Simulation summary

formula; symmetry; case; functional; result; experiment
Ti5Mo5Ge2B4; Cm; -; PBEsol, at 300 K with vibrations; PBEsol volume at 300 K including vibrational effects 12.90 Å³ per atom; -
Cs4Mo2O9; P1, No. 1; -; r2SCAN+U; V/N 22.4 Å³ per atom; -
příbramite (copper antimony diselenide); -; -; r2SCAN+rVV10; V/N 23.5 Å³ per atom; -
AgNa3O; Pm-3m, No. 221; -; DFT (r2SCAN); "D_calc 3.30 g/cm^3; signed distance to the hull of all other phases (positive above) 117 meV atom⁻¹; crystal binding energy relative to isolated atoms 2.51 eV per atom"; -
B4C2Lu2O12; P-1, No. 2; -; DFT (r2SCAN); V/N 11.4 Å³ per atom; -
manganese(IV) oxide; I41/amd, No. 141; -; r2SCAN+U; "shear modulus G 100 GPa; elastic modulus 255 GPa"; -
lead chloroiodide; Pnma, No. 62; -; DFT (r2SCAN); "D_calc 6.27 g/cm^3; signed distance to the hull of all other phases (positive above) 14 meV atom⁻¹; crystal binding energy relative to isolated atoms 2.86 eV per atom"; -
LiClO4; F-43m; -; DFT (PBE); V/N 16.6 Å³ per atom; LiClO4 (Pnma): volume 12.05 Å³/atom (diffraction)
Lu2Na3Nb3O12; Ia-3d, No. 230; -; hybrid DFT (HSE06); computed energy gap 6.09 eV; -
manganese(II) orthogermanate; Fd-3m, No. 227; -; r2SCAN+U; formation enthalpy -2.00 eV per atom; -
F7GaNa2Ni; Imma, No. 74; -; r2SCAN+U; "largest local moment 1.74 Bohr magnetons; μ_0M 0.00 T; energy of the lowest non-ferromagnetic order relative to the ferromagnetic state -6 meV per magnetic atom"; -
Ba2GdNaS4; Fmm2, No. 42; -; DFT (r2SCAN); computed smallest direct band-gap energy E_g,dir 2.64 eV; -
As4BaCsFe4; P4/mmm, No. 123; -; DFT (r2SCAN); "D_calc 5.75 g/cm^3; signed distance to the hull of all other phases (positive above) 9 meV atom⁻¹; crystal binding energy relative to isolated atoms 3.81 eV per atom; electronic density of states at the Fermi level N(E_F) 0.58 per eV per atom"; -
KO6Os2; P4/mmm, No. 123; -; DFT (PBE); formation enthalpy -1.12 eV per atom; -
Ta6Ni8Os8Si7; Fm-3m; -; DFT (r2SCAN); V/N 13.2 Å³ per atom; -
HfTi4Zr; P6mm, No. 183; -; DFT (r2SCAN); V/N 19.1 Å³ per atom; -
vanadium trifluoride; Pnma, No. 62; -; r2SCAN+U+rVV10; total magnetic moment per atom 0.50 Bohr magnetons per atom; -
nitrate of soda; P63/m, No. 176; -; DFT (r2SCAN); "D_calc 2.18 g/cm^3; crystal binding energy relative to isolated atoms 3.83 eV per atom"; "NaNO3 (R-3c): cohesive energy 1795.4 kJ/mol (enthalpy of atomisation at 298.15 K); NaNO3 (soda niter, R-3c): density 2.2606 g/cm³ (X-ray)"
Be3Si5Sr4; P-6m2, No. 187; without spin polarization; DFT (r2SCAN); "shear modulus G 55 GPa; elastic modulus 128 GPa"; -
AsHMnSr; P4/nmm, No. 129; -; DFT (r2SCAN); computed energy gap 0.93 eV; -
RbCr2F6; Fd-3m; -; DFT (PBE); formation enthalpy -2.60 eV per atom; -
IPS; P21/c, No. 14; -; rev-vdW-DF2; total magnetic moment per atom 0.00 Bohr magnetons per atom; -
As3Cs2; R-3c, No. 167; -; r2SCAN+rVV10; formation enthalpy -0.57 eV per atom; -
3R-MoS2; R3m; -; vdW-DF3-opt2; formation enthalpy -0.97 eV per atom; MoS2 (2H, P63/mmc): formation enthalpy -276.14 kJ/mol, or -0.95401 eV/atom (298 K)